Simulation summary

GGA-PBEsol predicts that ordered In<sub>0.8</sub>Ga<sub>0.2</sub>N (I-4, No. 82) has a K<sub>0</sub> of 144 GPa. AM05 gives HfNi4Hg (F-43m) a formation enthalpy of -0.38 eV per atom. PET-OMat-S (machine-learned potential) gives GdAuGe (P6<sub>3</sub>/mmc, No. 194) an average volume per atom of 22.1 Å3/atom. r²SCAN gives PbO2 (Pnma) (-1.5% biaxial strain in the (010) plane) an average volume per atom of 13.2 Å3/atom. Measurements on unstrained PbO2 (P42/mnm) find a volume of 13.87 Å³/atom (diffraction). BLYP predicts that InMn<sub>2</sub>Rh<sub>3</sub> (P4/mmm, No. 123) (-1.6% uniaxial strain along [001]) has a calculated band gap of 0.00 eV. PET-OMat-S (machine-learned potential) predicts that ZrNi<sub>2</sub>Sn (Fm-3m, No. 225) has a formation enthalpy of -0.52 eV per atom. r²SCAN predicts that monoclinic gallium(III) sulfide (Cc, No. 9) has a calculated band gap of 2.33 eV. In the lab, Ga2S3 (Cc) shows a band gap of 3.2 eV. AM05 predicts that Pb<sub>3</sub>In<sub>2</sub>Zn<sub>2</sub>P<sub>4</sub> (P-3m1, No. 164) (on the lattice of Pb3Ag2Zn2P4) has an electronic density of states near the Fermi level (within about 0.4 eV) of 0.239 states/eV per atom. GGA-PBEsol gives Ag<sub>6</sub>GeSO<sub>8</sub> (I4<sub>1</sub>/amd, No. 141) (+1% biaxial strain in the (001) plane, other dimensions held) a strain energy of 1.110 meV/atom and a half-trace of the in-plane stress tensor (compression negative) of 1.726 GPa. CHGNet 0.3.0 (machine-learned potential) predicts that AsIn2AlO6 (R3) has an average volume per atom of 12.8 Å3/atom. r²SCAN predicts that Sr2Ca2SiGe (Imma) (+1.5% biaxial strain in the (001) plane) has a m<sub>e</sub>* of 0.36 m₀. GGA-PBEsol gives Ti<sub>2</sub>FeAuCo<sub>2</sub>Al<sub>2</sub> (P-4m2, No. 115) (remark: not the ground state) an electronic density of states near the Fermi level (within about 0.2 eV) of 0.585 states/eV per atom, a near-E<sub>F</sub> spin polarization of 11.83 %, a VRH shear modulus G of 74.94 GPa, a Young's modulus (Voigt–Reuss–Hill average) of 198.0 GPa, a second-order elastic constant C<sub>11</sub> of 271.6 GPa and a second-order elastic constant C<sub>12</sub> of 107.0 GPa. r²SCAN gives Ba<sub>3</sub>Sr<sub>2</sub>CaPd<sub>3</sub>Ag<sub>3</sub> (C2, No. 5) (+2% biaxial strain in the (100) plane, other dimensions held) a mean distance to the closest neighbouring atom of 3.072 Å, a d<sub>min</sub>(Ca–first shell) of 3.159 Å and a longest Ca bond length in the first coordination shell of 3.665 Å. GGA-PBEsol predicts that ordered Cd<sub>0.2</sub>Zn<sub>0.8</sub>Se<sub>0.6</sub>Te<sub>0.4</sub> (Cm, No. 8) has a VRH shear modulus G of 23.40 GPa, a Young's modulus (Voigt–Reuss–Hill average) of 61.52 GPa, a ν<sub>VRH</sub> of 0.315, an aggregate compressional wave velocity V<sub>P</sub> of 3.918 km/s and a polycrystalline shear wave velocity of 2.037 km/s. r²SCAN predicts that NbMn8Co3 (P3m1) (remark: doubtful) has a magnetic moment per atom of 1.69 μ_B/atom. GGA-PBEsol predicts that CaPbC<sub>2</sub>O<sub>6</sub> (R-3, No. 148) has a formation enthalpy of -1.88 eV per atom. HSE predicts that TaS (tantalum monosulfide) (I4<sub>1</sub>md, No. 109) has a calculated band gap of 0.00 eV. MS0 predicts that UIrGa<sub>5</sub> (P4/mmm, No. 123) has a formation enthalpy of -0.43 eV per atom. OFR2 gives CrPt<sub>7</sub> (I4/mmm, No. 139) an electronic density of states near the Fermi level (within about 0.2 eV) of 1.374 states/eV per atom, a near-E<sub>F</sub> spin polarization of 34.38 % and a largest single-site spin moment (m<sub>max</sub>) of 2.817 Bohr magnetons. HSE gives ZnNiO<sub>2</sub> (Pmmm, No. 47) a largest single-site spin moment (m<sub>max</sub>) of 1.707 Bohr magnetons. GGA-PBEsol predicts that SnPb<sub>2</sub>STe<sub>2</sub> (C2/c, No. 15) (remark: doubtful: it relaxed to a cell whose proportions differ from the given one's by over 8%) has an energy relative to the Imm2 ordering of 0.997 meV/atom. GGA-PBEsol gives ordered Ge<sub>0.75</sub>Si<sub>0.25</sub> (C2/m, No. 12) (+1% uniaxial strain along [100]) (remark: doubtful: the gap is so narrow that the bands may be inverted) a directionally averaged hole effective mass (harmonic mean) of 0.079 m₀. PBEsol+DMFT predicts that MgCdCo2Ni2In2 (P-4m2) (at 6 GPa) has a largest screened d-shell local moment in the paramagnetic phase of 0.415 Bohr magnetons, a maximum short-time (τ = 0) d-shell moment of 1.391 Bohr magnetons and a quasiparticle mass renormalization of 1.682. rVV10 gives Cl (Pbca) (remark: doubtful: it relaxed to a cell whose proportions differ from the given one's by over 8%) an average volume per atom of 26.3 Å3/atom. As measured, Cl (Cmce) has a volume of 27.53 Å³/atom (22 K, diffraction).